r2SCAN predicts that Ti2Pb3O7 (space group Imm2, orthorhombic) has an electron effective mass of 2.30 m_e. DD-r²SCANH with spin-orbit coupling gives TlVO5Te (space group Pna2_1, orthorhombic) a smallest vertical gap relative to the band gap E_g, both from DD-r2SCANH of 0.02 eV. HSE06 predicts that vacancy-ordered double perovskite cesium hexachlorozirconate has a calculated bandgap of 4.95 eV. Experimentally, Cs2ZrCl6 (Fm-3m) has an optical gap of 4.77 eV (nanostructure, UV-visible absorption onset). r2SCAN predicts that wulfenite (lead(II) molybdate) (space group I4_1/a, tetragonal) has a high-frequency relative permittivity of 5.03. r2SCAN gives Sn2AlCuP4 (space group I-4, tetragonal) a theoretical density of 4.26 g/cm^3, an energy above the lowest-energy combination of other phases of -4 meV/atom and a cohesion energy of 3.72 eV per atom. phonons alone in r²SCAN, at 300 K predicts that AlY3Br3 (space group Pm-3m, cubic) has a mean free path of conduction electrons at 300 K with the r2SCAN meta-GGA of 15.1 nm. PBEsol, from the optical spectrum predicts that NaBa2Tl9 (space group P4/mmm) (wavelength: 633, thickness: 10) has a Drude plasma energy ħω_p of 4.81 eV. PBEsol predicts that Pb6HgCa (space group Fm-3m, cubic) has an ω_ln of 5.1 meV, a London magnetic penetration depth of the defect-free crystal of 56 nm, an intrinsic coherence length ξ_0 of 320 nm, a superconducting gap variation over the Fermi surface of 34 % and a λ_ep⟨(ħω)²⟩ of 33 meV². r²SCAN, averaged at 300 K predicts that TlOCN (space group Ima2) has an average effective mass of holes of 0.78 m_e. r2SCAN predicts that La4O4Se3 (space group Amm2, orthorhombic) has a cell volume per atom of 21.2 Å³/atom. Experiment gives La4O4Se3 (Amm2) a volume of 21.19 Å³/atom (diffraction). rev-vdW-DF2 predicts that RuOCl2 (space group Immm) has a calculated bandgap of 0.11 eV. r2SCAN gives Ti2Tc (space group I4/mmm) a theoretical density of 6.75 g/cm^3, a cohesion energy of 5.60 eV per atom and a N(E_F) of 0.62 per eV per atom. r2SCAN predicts that lanthanum oxide chloride (space group R-3m, rhombohedral) has an ω_max(Γ) without LO-TO splitting of 480 cm⁻¹, a Raman efficiency of the most intense line between 120 and 400 cm⁻¹ of 163.9 10⁻⁹ per cm and steradian, a total Raman scattering efficiency in the 120–400 cm⁻¹ range (excluding LO modes) of 425.2 10⁻⁹ per cm and steradian and a peak area of the strongest Raman mode in the 120–400 cm⁻¹ region normalized to the area of the entire spectrum of 32 %. PBEsol gives CaBC (space group P-6m2, hexagonal) (wavelength: 633, thickness: 10) a CIELAB chroma of 6, a planar-surface α_s of 53 %, a visible light transmittance of a film 10 nm thick of 65 %, a width of the photon-energy range with indefinite permittivity of 0.00 eV and a reflectance contrast between polarisations at 633 nm of 14 points. r²SCAN+rVV10 gives KB2PO6 (space group Cc) a theoretical density of 2.30 g/cm^3, an energy above the lowest-energy combination of other phases of 40 meV/atom and a cohesion energy of 5.94 eV per atom. r2SCAN gives Pb2OIF (space group Cmme) a theoretical density of 7.95 g/cm^3, an energy above the lowest-energy combination of other phases of -41 meV/atom and a cohesion energy of 3.70 eV per atom. r2SCAN gives Be2B2C (space group R-3m) a calculated bandgap of 0.00 eV. r²SCAN+rVV10 gives BaLi2SiSe4 (space group I-42m, tetragonal) a cell volume per atom of 24.8 Å³/atom. r2SCAN gives Hf3BN (space group R-3m, rhombohedral) a ΔH_f of -1.11 eV per atom. r2SCAN gives TlLiC4O4 (space group I-4, tetragonal) a theoretical density of 3.77 g/cm^3, an energy above the lowest-energy combination of other phases of 333 meV/atom and a cohesion energy of 5.39 eV per atom. r²SCAN+rVV10 gives CuLiRb2Te2 (space group P-4m2, tetragonal) a cell volume per atom of 29.8 Å³/atom. r²SCAN+rVV10 predicts that CuNaS (space group Pnma, orthorhombic) has a theoretical density of 3.03 g/cm^3, an energy above the lowest-energy combination of other phases of 39 meV/atom and a cohesion energy of 3.55 eV per atom. r²SCAN+rVV10 gives Fe2Ga2S5 (space group P-3m1) a ΔH_f of -0.65 eV per atom. an independent-particle absorption spectrum (r²SCAN, shifted to HSE06's gap) gives KSiBO4 (space group Pna2_1, orthorhombic) (gap: HSE06, wavelength: 589, thickness: 500) a calculated optical absorption edge minus bandgap of 1.25 eV, an index of refraction at 589 nm of 1.58 and a birefringence value (Δn) at λ = 589 nm of 0.011.